Simulation summary

Ge₂Pt₆Si (P6̄) / BLYP (remark: doubtful: it includes the strain energy of another functional's geometry) / formation energy -0.24 eV per atom
Bi₂SSb₂Se₃Te₂ (Pm) / PBE+D3 / m_e* 0.15 m₀
Ge2BiSbTe5 (Cm) / hybrid DFT (HSE06) (remark: doubtful: the k-points may have missed a band edge, or a crossing of bands) / calculated energy gap 0.44 eV
Sc3Al2InN6 (C2/m) / MACE-MPA-0 (machine-learned potential) / formation energy -1.27 eV per atom
zinc-blende ZnSe(110) slab, 7.9 Å film / DFT (PBE) / EA 3.53 eV [experiment: electron affinity 4.12 eV ((110) face, photoemission ionisation energy minus band gap)]
Nb2CO (P-62m), Hf substituting for Nb (next to 3 C and 3 O), 5.56% Hf / DFT (PBE) / density of states N(E) averaged over approximately E_F ± 0.4 eV 0.169 states/eV per atom
zinc-blende indium monophosphide(110) slab (F4̄3m), 8.4 Å film / PBEsol+D3 (remark: doubtful: it includes the strain energy of another functional's geometry) / γ_surf 0.81 J m-2 [experiment: surface energy 0.86 J/m² ((110) face, fracture surface energy)]
AgIn₃Na₂S₆ (C2/m), substitutional P impurity at the S site (P_S) (site 2 of 2), 1 in 18 / DFT (PBEsol) (remark: doubtful) / net spin magnetisation per cell 0.212 μB / largest on-site spin moment 0.034 μB
GeNiPtSi(100) slab (Pmn2₁), 7.0 Å film / DFT (PBE) (remark: doubtful: it includes the strain energy of another functional's geometry) / γ_surf 1.49 J m-2
ClFeI₃Mg, sheet / LAK / net magnetization 0.67 μB per atom
Li₂NbO₆Ta (R3), neutral antisite Nb on the Li sublattice (Nb_Li) (site 1 of 2), 40-atom cell / DFT (PBEsol) (remark: doubtful: the moment doesn't fit the electron count, so bands are partly filled on this k-mesh) / net spin magnetisation per cell 1.647 μB / largest on-site spin moment 0.568 μB
PbSb₂Sn(112̄0) slab (P6̄m2), 5.1 Å film / DFT (LDA) / mean distance to the closest neighbouring atom 2.922 angstrom / film thickness measured between the outermost atomic centers 2.878 angstrom / shortest interatomic distance 2.878 angstrom
In₂SSe (Pm) / r2SCAN+D3(BJ) / m_e* 0.15 m₀
indium monoantimonide (InSb), (110) film, about 9 Å thick / DFT (LDA) / length of lattice vector a 4.568 angstrom / b lattice parameter 6.461 angstrom / mean distance to the closest neighbouring atom 2.788 angstrom / vertical distance between the top and bottom atoms 7.480 angstrom
omega-phase zirconium / DFT (PBE) / density of states N(E) averaged over approximately E_F ± 0.2 eV 0.955 states/eV per atom
C₂Hf₂N₃Nb₂Ti (Imm2) / r2SCAN+rVV10 (remark: doubtful: it includes the strain energy of another functional's geometry) / ΔE_mix vs. Imm2 Ti₃Nb₂C₂N₃ and Imm2 Hf₃Nb₂C₂N₃ 3.829 meV per atom
Cd₃MgTe₅Zn (R3m) / SevenNet-0 (machine-learned potential) / compression modulus 36 GPa
HfS₅SeSn₂, sheet / DFT (PBE) (remark: doubtful) / EA 5.45 eV
palladium(II) selenite (PdSeO₃) (P2₁/m), sheet, 2 layers / SevenNet-0 (machine-learned potential) (remark: doubtful: it includes the strain energy of another functional's geometry) / cleavage energy 0.11 J m-2
MoSeTe (R3m), sheet, 5 layers / PBE+rVV10L (remark: doubtful) / work function Φ 5.30 eV
MnPtS4 (P2/m) / DFT (r2SCAN) / net magnetization 0.50 μB per atom
Al₅As₂P₃(010) slab (Imm2), 9.8 Å film / DFT (PBEsol) / ionization potential (IP) 5.63 eV
Cu₃Ni₂ (C2/m) / DFT (PBEsol) (remark: doubtful: it includes the strain energy of another functional's geometry) / formation energy 0.03 eV per atom
BeCdTe₃Zn (Cc) / DFT (PBEsol) / m_e* 0.12 m₀